First-principles data

- SrZn2P4 (space group I4/mmm): r²SCAN energy of formation -0.32 eV per atom
- In2Ga2P3Sb (space group R3m): HSE energy of formation -0.31 eV per atom
- Li₄Hf₂ZnIn₅ (space group I4/mmm): r2SCAN+SOC energy of formation -0.27 eV per atom
- NbRuZn (space group P6₃/mmc): DFT-LDA energy of formation 0.13 eV per atom
- CaHfNb2B8 (space group Immm): BEEF-vdW energy of formation -0.71 eV per atom
- WTiSiGe3 (space group Amm2): HSE (remark: doubtful: it includes the strain energy of another functional's geometry) energy of formation -0.18 eV per atom
- KBaBO₃ (space group C2/m): SCAN (remark: doubtful: it includes the strain energy of another functional's geometry) energy of formation -2.76 eV per atom
- CdGePAs (space group I212121): SCAN+rVV10 energy of formation -0.11 eV per atom
- SrLa2O4 (space group C2/m): vdW-DF-C09 energy of formation -3.35 eV per atom
- Ga₂Al₂N₃P (space group Pmm2): PET-OMAD-S (machine-learned potential) energy of formation -0.74 eV per atom
- Ag3AuSe2 (space group R32): GGA-PBEsol energy of formation -0.02 eV per atom [measured: Ag3AuSe2 (I4132): formation enthalpy -77.17 kJ/mol, or -0.1333 eV/atom (powder, 298.15 K, EMF of solid-state galvanic cells)]
- PbMg₄Te₂Se₃ (space group Cm): GGA-PBEsol energy of formation -0.86 eV per atom
- Hg₃STe₂ (space group Cmc2₁): vdW-DF-C09 energy of formation -0.18 eV per atom
- Na2LiInCl6 (space group R3): vdW-DF-cx (remark: doubtful: it includes the strain energy of another functional's geometry) energy of formation -1.68 eV per atom
- Mg₃PBr₃ (space group Pm): vdW-DF2 energy of formation -1.45 eV per atom
- Mg₂LaZnP₃ (space group P6₃/mmc): r2SCAN+SOC energy of formation -1.00 eV per atom
- NbNiCo₄ (space group F4̄3m): DFT-LDA (remark: doubtful: it includes the strain energy of another functional's geometry) energy of formation -0.11 eV per atom
- BS (space group Fm3̄m): DFT-LDA energy of formation 0.56 eV per atom
- ScIn₂Te₂S₂ (space group Cm): GGA-PBEsol energy of formation -0.75 eV per atom
- Co2WSi6 (space group C222): vdW-DF2 (remark: doubtful: it includes the strain energy of another functional's geometry) energy of formation 0.39 eV per atom
- Zr₂NbSi₂ (space group P4/mbm): GGA-PBEsol energy of formation -0.93 eV per atom
- Ba₂CN₂BrCl (space group Cm): WC energy of formation -1.57 eV per atom
- ordered Zn₀.₂₅Cd₀.₇₅S₀.₅Te₀.₅ (space group Fmm2): PET-OMAD-S (machine-learned potential) energy of formation -0.49 eV per atom
- Hf₃TiCN₃ (space group Pm3̄m): r²SCAN energy of formation -1.72 eV per atom